Simulation summary

Formula & Symmetry & Case & Method & Remark & Result & observed \\
\hline
Sr$_2$Ta$_2$O$_7$ (strontium pyrotantalate) & Fd$\bar{3}$m, #227 & - & r2SCAN+rVV10 & - & average volume per atom 13.6 Å^3/atom & Sr2Ta2O7 (Cmc21): volume 13.84 Å³/atom (diffraction) \\
ScAlTe$_3$ & Cmc2$_1$, #36 & - & HSE06+D3 & - & net magnetic moment μ 0.00 μB/atom & - \\
Ti$_5$Si$_2$Te$_2$ & Cmce, #64 & - & r2SCAN meta-GGA & - & net magnetic moment μ 0.00 μB/atom & - \\
Tb2FeSe4 & Pnma & - & HSE06 hybrid DFT & 4f levels left out & calculated bandgap energy 2.25 eV & - \\
rock-salt LaS & Fm-3m & - & r2SCAN+rVV10 & - & net magnetic moment μ 0.00 μB/atom & - \\
Na$_2$NbF$_6$ & P$\bar{3}$1m, #162 & - & r2SCAN meta-GGA & - & net magnetic moment μ 0.00 μB/atom & - \\
Ca$_2$(SO$_4$)S & Pbcm, #57 & - & HSE06 hybrid DFT & - & calculated bandgap energy 3.94 eV & - \\
MgCdHfO4 & P4122 & - & r2SCAN+rVV10 & - & average volume per atom 12.7 Å^3/atom & - \\
Al$_5$As$_3$S$_3$ & I2$_1$2$_1$2$_1$, #24 & - & HSE06 hybrid DFT & - & calculated bandgap energy 2.57 eV & - \\
RuBe2H6 & R-3 & - & r2SCAN meta-GGA & - & bulk modulus B$_0$ 42 GPa & - \\
β-PdBi & - & - & r2SCAN meta-GGA & - & ρ 12.21 g/cm^3; E$_{compound}$ − E$_{competing}$ phases 42 meV/atom; cohesive energy of the solid 3.45 eV atom⁻¹; total DOS at the Fermi energy 0.41 per eV per atom & PdBi (sobolevskite, P63/mmc): density 11.88 g/cm³ (X-ray density) \\
InGaN2 & R3m & - & the study of doping limits (r2SCAN, against HSE06's band edges) & - & p-type doping limit above the VBM 0.56 eV; n-type Fermi-level pinning position below the conduction band edge -2.17 eV & - \\
Ca3ZnC & Pm-3m & (221) surface & r2SCAN meta-GGA & - & surface energy σ 0.55 J m⁻² & - \\
CaMn2P2 & P-3m1 & - & r2SCAN meta-GGA & - & average volume per atom 19.4 Å^3/atom & - \\
LiZnAlTeO$_6$ & Pna2$_1$, #33 & - & r2SCAN meta-GGA & - & bulk modulus B$_0$ 135 GPa & - \\
K$_3$Na(SO$_4$)$_2$ (tripotassium sodium disulfate) & P$\bar{3}$m1, #164 & - & r2SCAN meta-GGA & - & bulk modulus B$_0$ 38 GPa & - \\
Y$_3$SbO$_7$ & Cmcm, #63 & - & r2SCAN meta-GGA & - & calculated E$_g$^dir 4.10 eV & - \\
LiCuGa$_2$S$_4$ & I$\bar{4}$, #82 & - & r2SCAN meta-GGA & - & ρ 3.67 g/cm^3; cohesive energy of the solid 3.82 eV atom⁻¹ & - \\
In$_8$SeS$_5$Cl$_6$ & Cm, #8 & - & r2SCAN+rVV10 & - & average volume per atom 25.9 Å^3/atom & - \\
LaMoB$_4$ & Cmmm, #65 & - & r2SCAN+rVV10 & - & average volume per atom 11.6 Å^3/atom & - \\
NaAgCl2 & R-3m & - & r2SCAN meta-GGA & - & ρ 3.87 g/cm^3; E$_{compound}$ − E$_{competing}$ phases 8 meV/atom; cohesive energy of the solid 2.99 eV atom⁻¹ & - \\
Sm$_2$MnScO$_6$ & P2$_1$/c, #14 & element: O, face: (1 1 -2) & r2SCAN+U & - & E$_f$(V_O) at the surface 3.25 eV & - \\
ordered Ga$_{0.5}$Al$_{0.5}$Te & P6$_3$mc, #186 & - & r2SCAN+rVV10 & - & ρ 4.76 g/cm^3; E$_{compound}$ − E$_{competing}$ phases 2 meV/atom; cohesive energy of the solid 3.38 eV atom⁻¹ & - \\
SrLuMgGa$_2$S$_6$F & P312, #149 & - & an estimate of Ce³⁺'s light (r2SCAN+U ΔSCF and a learned potential's force constants, scaled to measurement) & - & estimated photon energy of 5d → 4f emission from trivalent cerium 2.30 eV & - \\